WC gives Ba3 Hf2 S8 Sr1 in C2 a volume of 29.2 Å³/atom.
PET-MAD-S 1.6+D3(BJ) (machine-learned potential) predicts that Al2Se3 in Cm has a volume of 22.8 Å³/atom. Measurements on Al2Se3 (Cc) find a volume of 24.63 Å³/atom (diffraction).
HSE06 predicts that B4 Lu1 Y3 in Cm has a volume of 18.0 Å³/atom.
r2SCAN predicts that In1 Rh2 Ta2 in I4/mmm has a volume of 16.9 Å³/atom.
r²SCAN+D3(BJ) predicts that Cl1 I1 S1 in P1 has a volume of 34.6 Å³/atom.
PET-OMAD-S (machine-learned potential) predicts that Cs1 Cu1 O2 in Cmcm has a volume of 21.3 Å³/atom. In experiments on Cs1 Cu1 O2 (Cmcm), the volume is 21.59 Å³/atom (diffraction).
PET-MAD-S 1.6 (machine-learned potential) gives Cd1 Pb1 Se1 Sn2 Te3 in Pmmm a volume of 30.8 Å³/atom.
PBEsol predicts that Hg5S4Se in R3m has a volume of 26.0 Å³/atom.
r2SCAN gives Mg1 Nb1 Rh2 in P4/mmm a volume of 15.4 Å³/atom.
MACE-MPA-0 (machine-learned potential) gives Ga1 In1 O7 Zn4 in P6_3/mmc (-1.2% biaxial strain in the (0001) plane) a volume of 12.2 Å³/atom.
HSE06 gives Cu1 La1 O1 Se1 in P4/nmm a volume of 18.2 Å³/atom. Measurements on it find a volume of 18.19 Å³/atom (diffraction).
PET-MAD-S 1.6 (machine-learned potential) gives Ba1 Bi1 Br1 Sr1 in R-3m a volume of 42.3 Å³/atom.